{"formula": "hexagonal LaCu2", "sg": "P6/mmm", "case": "uniaxial [0001] strain of +1.6%", "xc": "r2SCAN", "product of resistivity and electron mean free path in the ab plane [10⁻¹⁶ Ω m²]": 10.01, "ρ0λ along c [10⁻¹⁶ Ω m²]": 15.81, "elastic strain energy [meV atom⁻¹]": 0.709, "axial stress under uniaxial loading (tensile positive) [GPa]": 0.789}
{"formula": "rhombohedral CsO3Cl", "sg": "R3m", "case": "same cell size and shape as RbO3Cl", "xc": "PBEsol", "harmonic mean of the directional hole effective masses [m0]": 1.846}
{"formula": "tetragonal ordered CdS0.5Se0.5", "sg": "P-4m2", "case": "-1.6% (001) biaxial strain", "xc": "PBE", "volume [A^3/atom]": 27}
{"formula": "rock-salt AgCl", "sg": "Fm-3m", "case": "started as rocksalt", "xc": "MACE-MPA-0 (machine-learned potential)", "volume [A^3/atom]": 22, "experiment": "volume 21.33 Å³/atom (diffraction)"}
{"formula": "tetragonal SrSnP", "sg": "P4/nmm", "xc": "r2SCAN", "enthalpy of formation [eV per atom]": -0.9}
{"formula": "tetragonal ordered Sc0.5Al0.5N", "sg": "P-4m2", "case": "same cell size and shape as GaAlN2", "xc": "PBEsol", "mean NN distance [angstrom]": 1.890, "mean Sc-site bond distance (CN = 4) [angstrom]": 1.994}
{"formula": "NaZnAs", "sg": "P4/nmm", "xc": "PBEsol", "calculated minimum direct energy gap [eV]": 0.420}
{"formula": "orthorhombic ordered Zr0.5Ti1.5N", "sg": "Amm2", "xc": "PBE", "volume [A^3/atom]": 13}
{"formula": "WC-type molybdenum monocarbide", "xc": "PET-OMAD-S (machine-learned potential)", "elastic stiffness coefficient c44 [GPa]": 208.9, "Poisson's ratio (Voigt–Reuss–Hill average)": 0.231, "longitudinal wave speed cL in a polycrystal [km s⁻¹]": 8.293, "polycrystalline shear wave velocity [km s⁻¹]": 4.904, "Debye temperature from elastic constants [K]": 746.6, "experiment": "MoC (phase not stated): Poisson's ratio 0.2038 (298 K, sample density 7.60 g/cm3, not fully dense), Debye temperature 620 K"}
{"formula": "half-Heusler ScNiSb", "case": "+2.25% (001) biaxial strain", "xc": "PBEsol", "volume [A^3/atom]": 19}
{"formula": "Cs2RbBiCl6", "sg": "Fm-3m", "xc": "PBE0@PBE", "calculated minimum direct energy gap [eV]": 5.656}
{"formula": "NaCl-type caesium fluoride", "xc": "PBE", "compression modulus [GPa]": 21, "experiment": "bulk modulus 23.5 GPa (rock-salt)"}
{"formula": "A15 Cr3Ge", "xc": "PBEsol", "density [g/cm³]": 8.182, "mean NN distance [angstrom]": 2.330, "length of lattice vector a [angstrom]": 4.527, "mean Ge-site bond distance (CN = 12) [angstrom]": 2.531, "experiment": "density 7.28 g/cm³ (cubic), a = 4.63 Å (X-ray powder diffraction)"}
{"formula": "rhombohedral AgAl6", "sg": "R-3", "xc": "r2SCAN", "remark": "without LO-TO splitting", "highest phonon wavenumber at q = 0 (without LO–TO splitting) [cm-1]": 304}
{"formula": "Sc2C", "sg": "R-3m", "case": "on the lattice of Y2C", "xc": "r2SCAN", "product of resistivity and electron mean free path in the ab plane [10⁻¹⁶ Ω m²]": 12.19, "ρ0λ along c [10⁻¹⁶ Ω m²]": 97.92}
{"formula": "tetragonal TiTaNb2C4", "sg": "I-4m2", "xc": "r2SCAN", "enthalpy of formation [eV per atom]": -0.8}